{"compound": "Ba3Ga4O9", "space_group": "C2", "system": "temperature: 1200", "method": "PET-MAD", "mean linear thermal expansion coefficient from 300 to 1200 K by molecular dynamics with a universal interatomic potential [×10⁻⁶ K⁻¹]": 8.7}
{"compound": "LiReO4", "space_group": "R3m", "method": "GGA-PBE", "net spin moment [μB per atom]": 0.00}
{"compound": "CuVCl3", "space_group": "R-3c", "method": "r2SCAN+U", "net spin moment [μB per atom]": 0.00}
{"compound": "corundum-type Co2O3", "method": "PET-OMAD, Reuss's bound at 300 K (on a structure that the potential relaxed and DFT didn't)", "MLIP-predicted bulk modulus (Reuss average) at 300 K [GPa]": 261}
{"compound": "EuBi2S4", "space_group": "R-3m", "method": "r²SCAN", "remark": "the magnetic order is undecided", "net spin moment [μB per atom]": 1.00}
{"compound": "Na2AgAlP2", "space_group": "Ibam", "method": "HSE", "cell volume per atom [Å³ per atom]": 19.7}
{"compound": "YTaO4", "space_group": "I41/amd", "method": "r²SCAN", "shear modulus [GPa]": 45, "modulus of elasticity in tension [GPa]": 122, "experimental value": "YTaO4 (P2/c): Young's modulus = 182 GPa (film, nanoindentation)"}
{"compound": "FeIr3", "space_group": "Pmm2", "method": "r2SCAN with spin-orbit coupling in second variation", "r2SCAN m_orb at the site with the largest local moment [μB]": 0.094}
{"compound": "FeTiN2", "space_group": "P63/mmc", "method": "r²SCAN", "cell volume per atom [Å³ per atom]": 9.5}
{"compound": "VRh2Al2", "space_group": "P4mm", "method": "GGA-PBE", "net spin moment [μB per atom]": 0.00}
{"compound": "alpha-BeSO4", "method": "r²SCAN", "cell volume per atom [Å³ per atom]": 11.6, "experimental value": "volume = 11.59 Å³/atom (diffraction)"}
{"compound": "Dy5Tl3", "space_group": "P63/mcm", "method": "GGA-PBE", "E_f [eV atom⁻¹]": -0.31}
{"compound": "Ca3PtSi5", "space_group": "P-62m", "method": "r²SCAN", "E_f [eV atom⁻¹]": -0.71}
{"compound": "RbBF4", "space_group": "F-43m", "method": "HSE", "calculated energy gap [eV]": 9.40}
{"compound": "ThOF2", "space_group": "P63/mmc", "method": "r²SCAN", "cell volume per atom [Å³ per atom]": 13.0}
{"compound": "Ba3UN4", "space_group": "Fmm2", "method": "HSE", "calculated energy gap [eV]": 1.80}